DFT results

According to PBE+D3(BJ), monoclinic In₂AlPAs₂ in No. 8 (remark: doubtful: the result may owe much to the strain of another method's geometry) has a hole mass (harmonic mean over directions) of 0.147 m_e.
At the r2SCAN level, rock-salt yttrium nitride in No. 225 shows a lattice constant a of 4.896 Å, a density of 5.825 g/cm³, a mean distance to the nearest neighbour of 2.448 Å and a mean distance from Y to its 6 nearest neighbours of 2.448 Å. In the lab, it shows a = 4.894 Å (powder) and a density of 5.89 g/cm³ (X-ray density).
At the r2SCAN level, rhombohedral potassium tantalate in No. 148 shows a density of 5.825 g/cm³, a mean distance to the nearest neighbour of 2.080 Å, a lattice constant a of 5.451 Å, a lattice constant c of 17.82 Å and a mean distance from K to its 6 nearest neighbours of 2.727 Å. As measured, KTaO3 (cubic perovskite, Pm-3m) has a density of 7.012 g/cm³.
At the MACE-MPA-0 (machine-learned potential) level, orthorhombic Pt-Ni-Cu-Al compound PtNiCu₂Al₄ in No. 25 (remark: doubtful: it relaxed to a cell whose proportions differ from the given one's by over 8%) shows a volume of 13 Å³/atom.
At the WC level, a (112̄0)-oriented surface of trigonal tantalum niobium carbide TaNbC in No. 156 (d_slab = 9.3 Å) shows a work function of 3.5 eV.
At the PET-OMAD-S (machine-learned potential) level, trigonal indium gallium antimonide In₂GaSb₃ in No. 156 shows an elastic constant C44 of 19.98 GPa.
According to HSE06, Pb substituting for Al (next to 3 As and 1 P) in Al2PAs in R3m (under -1% of biaxial strain in the (0001) plane ({111} on the underlying cubic axes), 1 in 14) (remark: doubtful) has a net spin moment of the cell of 0.000 μB and a largest spin moment on one atom of 0.000 μB.
At the PBE level, a (100)-oriented surface of orthorhombic cobalt monoboride in No. 62 (d_slab = 5.2 Å) shows a work function of 4.3 eV.
At the PBEsol level, tetragonal niobium arsenide in No. 109 shows a volume of 17 Å³/atom. Experimentally, it has a volume of 17.39 Å³/atom (diffraction).
At the PET-OMAD-S+D3(BJ) (machine-learned potential) level, arsenic on the tellurium site (As(Te)) in cubic Hg₄Te₃S in No. 215 (sublattice concentration 1/12) shows a substitution energy of 0.8 eV.
At the PBE level, a (101̄0)-oriented surface of trigonal CrGeTe₂ in No. 164 (d_slab = 10.8 Å) shows a work function of 4.4 eV.
According to LDA, a (0001)-oriented surface of hcp nickel (d_slab = 8.0 Å) has a surface energy of 2.4 J/m2. As measured, Ni (Fm-3m) has a mean surface energy of 1.94 J/m² (at melting point, in vacuum, zero creep).
According to revPBE, the neutral barium vacancy (V(Ba)) (site 1 of 3) in tetragonal barium zirconium tin oxide Ba₃ZrSnO₇ in No. 107 (24-atom simulation cell) has a net spin moment of the cell of 2 μB and a largest spin moment on one atom of 0.167 μB.
At the r2SCAN level, orthorhombic cobalt copper germanide CoCuGe₂ in No. 31 shows a density of states within about 0.4 eV of the Fermi level of 0.397 states/eV per atom.
According to PBE+D3(BJ), ScNbS2Se2 in P3m1 has a lattice constant a of 3.421 Å and a lattice constant c of 12.11 Å.
According to LDA, a (110)-oriented surface of tetragonal Na₃Cl₂Br in No. 139 (d_slab = 11.4 Å) has a calculated band gap of 4.5 eV.
At the r2SCAN+D3(BJ) level, a neutral Al-on-Cu antisite in CuAl3 in P4/mmm (32-atom cell, Cu-rich) (remark: doubtful: it includes the strain energy of another functional's geometry) shows a formation energy of 0.5 eV.
At the PBE+D3(BJ) level, monoclinic VSn₂SSe₅ in No. 8 shows a mean spacing of the layers of 5.772 Å.
At the SevenNet-0 (machine-learned potential) level, an atomically thin sheet of hafnium zirconium tin selenide Hf₂ZrSn₃Se₁₂ shows a formation energy of -0.9 eV/atom.
At the PBE level, the neutral sodium vacancy (V(Na)) (site 4 of 4) in monoclinic Na₄Mg₄Sb₃P in No. 8 (48-atom simulation cell) shows a calculated widest gap near the Fermi level of 0.590 eV and a calculated gap between filled and empty levels of 0.000 eV.
According to LDA, a (110)-oriented surface of chalcopyrite copper aluminum disulfide (d_slab = 7.5 Å) has a surface energy of 0.8 J/m2.
At the r2SCAN level, iridarsenite (IrAs2) in P21/c shows a calculated smallest direct gap of 1.185 eV.
At the PBEsol level, orthorhombic Na-Pb compound Na₃Pb₂ in No. 65 shows a calculated band gap of 0.0 eV.
At the PBE level, rhombohedral scandium indium nitride ScInN₂ in No. 166 shows a calculated smallest direct gap of 2.593 eV.
According to r2SCAN, the neutral scandium vacancy (V(Sc)) in cubic Y-Sc-Cu compound Y₃ScCu₄ in No. 229 (vs. pure elements, 32 atoms/cell) has a formation energy of 2.0 eV.
At the GLLB-SC level, an atomically thin sheet of 3R-molybdenum diselenide (2 layers thick) shows a mean electron effective mass of 0.70 m_e.
According to HSE06+D3(BJ), Zr substituting for Ti in Ba2TiRuO6 in Fm-3m (1 in 4) has a net spin moment of the cell of 8 μB and a largest spin moment on one atom of 1.319 μB.
At the HSE06@PBE level, a (100)-oriented surface of monoclinic Al₆P₃Sb₂As in No. 5 (d_slab = 12.3 Å) shows an ionization energy of 5.6 eV.
At the PBEsol level, nitrogen on the oxygen site (N(O)) (3-fold site) in monoclinic Pt₂GeCO₂ in No. 7 (sublattice concentration 1/8) shows a lattice constant a of 5.232 Å, a lattice constant b of 5.450 Å, a lattice constant c of 5.331 Å and a change in volume per atom of 0.536 %.
At the PBE level, a (100)-oriented surface of tetragonal hafnium nickel silicide HfNi₂Si₂ in No. 139 (d_slab = 3.8 Å) shows a mean distance to the nearest neighbour of 2.332 Å, a distance between the film's outermost nuclei of 2.384 Å and a shortest distance between two atoms of 2.240 Å.
According to PBE, a (110)-oriented surface of orthorhombic hafnium tin sulfide HfSnS₄ in No. 74 (d_slab = 5.2 Å) has an electron affinity of 4.9 eV.
At the PBEsol level, Ge substituting for Al (next to 6 Al, 2 Cu, 2 Mo and 2 Ta) in TaMoCuAl5 in P4/mmm (1 in 20) shows a lattice constant a of 3.781 Å, a lattice constant c of 8.324 Å, a mean distance from the doped site to its 12 nearest neighbours of 2.788 Å and a change in volume per atom of -0.288 %.